Simulation summary

* ZnBeSe2 (I-42d), +1.5% shear strain between [110] and [001]: DFT-HSE06 calculated minimum direct band gap 3.564 eV
* MoNi3 (I4/mmm), on the lattice of MoPt3: DFT-r2SCAN (remark: without LO-TO splitting) highest-frequency Γ mode without LO–TO splitting 133 cm^-1
* scandium sesquisulfide (R-3c): DFT-r2SCAN Hill-averaged shear modulus GH 38.77 GPa, polycrystalline Young's modulus (Hill) 101.4 GPa, stiffness matrix element C11 133.6 GPa, stiffness matrix element C12 66.22 GPa, stiffness matrix element C13 63.16 GPa
* GeZr2S3Se3 (P3m1): HISS calculated bandgap 0.86 eV
* CsNaPH (P3m1): DFT (LDA) heat of formation -0.41 eV/atom
* Ta2VTiO8 (Imm2): WC calculated bandgap 0.00 eV
* indium monosulfide (Pnnm), biaxial ε∥ = +0.5%, (100) plane: RS-DDH calculated minimum direct band gap 2.439 eV; vs experiment: unstrained InS (orthorhombic, Pnnm): smallest direct gap 2.58 eV (single crystal, 10 K, optical absorption)
* In2Zn2HgO6 (R3m): DFT-HSE06 crystallographic density Dx 7.281 g cm⁻³, average nearest-neighbour interatomic distance 2.045 Å, cell parameter a 3.446 Å, cell parameter along the c axis 43.72 Å, Hg-site bond length averaged over the 4 nearest neighbours 2.236 Å
* HfNa2Cl4Br2 (I4/m): DFT-PBEsol (remark: doubtful) hole effective mass (harmonic mean over directions) 2.029 m_0
* AgAu3La2 (Pmm2): DFT-HSE06 (remark: doubtful: it includes the strain energy of another functional's geometry) heat of formation -0.70 eV/atom
* Pd2YLaMg2Si4 (C222): LAK calculated bandgap 0.00 eV
* CdZn3Se4 (P-4m2), +1.5% biaxial strain in the (110) plane, other dimensions held: DFT-r2SCAN lowest q = 0 optical phonon frequency ν_opt (minus sign if imaginary) 46.52 cm^-1